Calculated properties

Compound & Symmetry & System & Method & Remark & Net magnetic moment [μB per atom] & lab value \\
\hline
FeCl2 & C2/m & +1.5% uniaxial deformation along [010] & HSEsol & not the ground state & 0.00 & unstrained FeCl2 (R-3m): saturation moment per atom 1.467 μB (single crystal, in a saturating field, 4.2 K, saturation magnetisation above the metamagnetic transition) \\
V3HfO8 & Pm & - & PBE0 & - & 0.25 & - \\
VLaO2S & P4/mmm & - & PBE & - & 0.33 & - \\
MnGa2SnO6 & P-6m2 & - & PBE & - & 0.38 & - \\
Ca2FeSbO6 & P21/m & +4.5% biaxial strain in the (100) plane, other dimensions held & PBE & not the ground state & 0.50 & - \\
CrHf3C2N2 & P4mm & (001) plane strained biaxially by +1%, remaining dimensions unchanged & PBE & - & 0.36 & - \\
AlFeBi2O6 & Amm2 & - & PBEsol & not the ground state & 0.36 & - \\
CoTa2 & Fm-3m & - & PBE & - & 0.27 & - \\
Pb2SbVO6 & Pmm2 & - & LAK & - & 0.10 & - \\
LaCoO3 & Imma & spins ferromagnetic & rSCAN & - & 0.34 & LaCoO3 (phase not stated): saturation moment per atom 0.12 μB (10 K, tensile-strained epitaxial film on LSAT(110), magnetization curve) \\
Cu6RuPdN2 & P4/mmm & - & LDA & - & 0.15 & - \\
Cr2O3 & R-3c & - & TPSS & - & 0.00 & - \\
Co2GeWO7 & Cm & - & PBEsol & - & 0.55 & - \\
Ni2Mn2N & Cmmm & at a pressure of 12 GPa & optB88-vdW & - & 1.17 & - \\
Pt2Co2SiGe & P-6m2 & - & r²SCAN & - & 0.50 & - \\
CrCsAs2O7 & P-1 & - & PBE+U & - & 0.27 & - \\
Mo2VLiO8 & C2/c & - & PBE+U & - & 0.17 & - \\
TiHfN2 & P-6m2 & ε_biax = -2% in the (10-10) plane & PBE & - & 0.14 & - \\
MnSe & Fm-3m & - & PBEsol & not the ground state & 2.16 & - \\
spinel Fe2MgO4 & - & at the lattice parameters of MnFe2O4 & PBE & - & 1.32 & unstrained Fe2MgO4 (spinel, Fd-3m): saturation moment per atom 0.157 μB (0 K) \\
normal spinel Ga2CuO4 & - & - & LDA+U & - & 0.14 & - \\
rock salt NdS & - & -1.2% uniaxial deformation along [001] & PBEsol & - & 1.87 & - \\
MnAgRb2F6 & Fm-3m & - & vdW-DF-cx & - & 0.40 & - \\
Sn2Cu3Co3 & R-3m & - & LDA & - & 0.34 & - \\
Pt5CoPdMn & Pmm2 & - & PBE & - & 0.83 & - \\
RuZrBa2O6 & P4/mmm & at the lattice parameters of Sr2ZrRuO6 & r²SCAN & - & 0.21 & - \\
MnCo & R-3m & shear strain of +1.2% between the [11-20] and [0001] directions & revPBE & - & 0.47 & - \\
CoRh & P-3m1 & +0.5% uniaxial deformation along [11-20] & PBE & - & 0.00 & - \\
Sn2CoPdAg4 & Pm & - & PW91 & - & 0.14 & - \\
CrI3 & - & 2D sheet, biaxial strain ε∥ = +0.75% & PBE & - & 0.75 & - \\
AgAu2Co & Pmm2 & - & LDA & - & 0.44 & - \\
VNbTi2S8 & Pmmm & shear strain of +1.5% between the [010] and [100] directions & LDA & - & 0.00 & - \\